Computed values

Cd1 O5 Si1 Sn1 [C2/c, No. 15], at 4 gigapascals / r2SCAN meta-GGA / lowest optical-branch frequency at the BZ center (negative for an imaginary mode): 19.73 cm-1
O2 Rb1 Sc1 [P4/nmm, No. 129], at 3 gigapascals / DFT (PBEsol) / ΔH relative to P63/mmc: 63.70 meV per atom
Ca3 Mg1 O4 [Pmmm, No. 47] / rigid-ion Morse (force field) / V/N: 12.7 Å³ per atom
Ag2 Ge1 O3 [P2₁2₁2₁, No. 19] / HSE06 hybrid DFT / V/N: 14.7 Å³ per atom
Ge1 Si2 [P3̄m1, No. 164], at 1 gigapascals / r2SCAN meta-GGA / volumetric change: -1.089 %
Br6 Cd1 In1 Rb1 [P312, No. 149] / r2SCAN+D3(BJ)-ATM / static εr: 6.7
Cd1 O2 Sr1 [Pnma, No. 62] / SevenNet-0 (machine-learned potential) / lowest optical-branch frequency at the BZ center (negative for an imaginary mode): 53.14 cm-1
Pd3Ag [I4/mmm] / DFT (PBEsol) / phonon-limited basal-plane resistivity at 300 K: 11.37 μΩ-cm / c-axis electron-phonon resistivity at 300 K: 20.71 μΩ-cm / electron-phonon mass enhancement parameter λ: 0.331 / electronic mean free path ℓ at 300 K: 11.66 nm
As1 Au1 La1 [P6₃/mmc, No. 194] / HISS / average DOS within approximately ±0.2 eV of the Fermi level: 0.535 states/eV per atom / Hill shear modulus: 52.04 GPa / VRH-averaged elastic modulus E: 131.8 GPa / C11: 190.0 GPa / C12: 82.55 GPa / C13: 52.05 GPa
ordered Sn₀.₈₇₅Si₀.₁₂₅ [R3m, No. 160] / PET-OMAD-S (machine-learned potential) (remark: without LO-TO splitting) / ω_max(Γ): 309 cm-1
AlN [Fm-3m], -3% biaxial strain in the (110) plane / r2SCAN+rVV10 / theoretical band-gap energy: 4.82 eV [lab value: unstrained AlN (wurtzite, P63mc): band gap = 6.2 eV (300 K, direct)]
B1 Ni1 Rh2 Y1 [P4/mmm, No. 123], uniaxial [100] strain of +2% / DFT-LDA / average DOS within approximately ±0.2 eV of the Fermi level: 0.069 states/eV per atom
Hf3 Nb1 Rh2 [P4/mmm, No. 123] / HSE06 hybrid DFT / theoretical band-gap energy: 0.00 eV
As1 O3 Sc1 [R3m, No. 160] / DFT (PBEsol) / orientationally averaged effective hole mass (harmonic average): 1.809 m_0 / Hill shear modulus: 30.80 GPa / VRH-averaged elastic modulus E: 82.93 GPa / C11: 181.5 GPa / C12: 105.5 GPa
Al4 N3 P1 [Pm, No. 6], (001)-plane biaxial strain: +1.5% / DFT-LDA / energy difference ΔE with respect to the unstrained lattice: 4.991 meV per atom / half-trace of the in-plane stress tensor (compression negative): 4.332 GPa
Ag3 Bi2 Ce1 [P3̄m1, No. 164] / mTASK / highest spin magnetic moment among all atomic sites: 1.029 μ_B
Li4AuBr5 [R3m] / r2SCAN meta-GGA / CBM effective mass: 0.50 m_0
Al1 C4 Ru1 Zr6 [P6̄m2, No. 187] / r2SCAN meta-GGA / density: 6.506 g cm⁻³ / average nearest-neighbor distance: 2.399 angstrom / unit-cell edge length a: 3.313 angstrom / unit-cell parameter c: 19.42 angstrom / mean first-shell distance at the Zr site: 2.324 angstrom
BaMg3Te4 [P63/mmc] / DFT (PBEsol) / Debye temperature derived from elastic moduli: 236.4 K
Cd1 O4 Sc2 [Fd3̄m, No. 227] / CAM-B3LYP / theoretical band-gap energy: 7.63 eV
tetragonal perovskite BaPbO₃, (100)-plane biaxial strain: -1% / r2SCAN+rVV10 / V/N: 15.4 Å³ per atom [lab value: unstrained BaPbO3 (C2/m): volume = 15.47 Å³/atom (diffraction)]
Br2 Cs1 I1 [R3̄m, No. 166] / PBEsol+D4 / theoretical Eg (direct): 2.090 eV
Ag3 Au2 [R3̄m, No. 166] / r2SCAN+rVV10 / theoretical band-gap energy: 0.00 eV
Ir5 Pt3 [P4/mmm, No. 123], at 7.5 gigapascals / DFT-LDA / average DOS within approximately ±0.2 eV of the Fermi level: 1.203 states/eV per atom
InB3Sb2As2 [R3m] / r2SCAN meta-GGA / lowest optical-branch frequency at the BZ center (negative for an imaginary mode): 45.75 cm-1
Cu3 Na1 O2 [P2, No. 3] / HISS / V/N: 14.5 Å³ per atom
Cu2 Li1 S2 Se2 V1 [P2, No. 3] / HSE06 hybrid DFT / largest normal-mode wavenumber at the simulation cell's Brillouin-zone center: 479.4 cm-1 / energy relative to the composition-weighted average of LiCu₂VSe₄ and LiCu₂VS₄ in their P4̄2m forms: -2.048 meV per atom
Mo3 S5 Se3 Ti1 [P3m1, No. 156] / HSE06 hybrid DFT / average DOS within approximately ±0.4 eV of the Fermi level: 0.352 states/eV per atom
In5 N6 Sc1 [P31m, No. 157] / GFN1-xTB (tight binding) / V/N: 14.6 Å³ per atom
gamma-Ni₂SiO₄, (111)-plane biaxial strain: -1.5% / DFT (PBEsol) / V/N: 9.1 Å³ per atom [lab value: unstrained Ni2SiO4 (Fd-3m): volume = 9.30 Å³/atom (293 K, diffraction)]
rhombohedral BiFeO₃, uniaxial [0001] strain of -1.5% / DD-PBE0 / net magnetic moment μ: 0.00 μB per atom [lab value: BiFeO3 (perovskite): saturation moment per atom = 0.01 μB (in a saturating field, 5 K, weak ferromagnetism of canted antiferromagnet, epitaxial film, SQUID magnetometry)]
B1 Ba1 F2 Ga1 O3 [P6₃/m, No. 176] / rev-vdW-DF2 / theoretical Eg (direct): 5.628 eV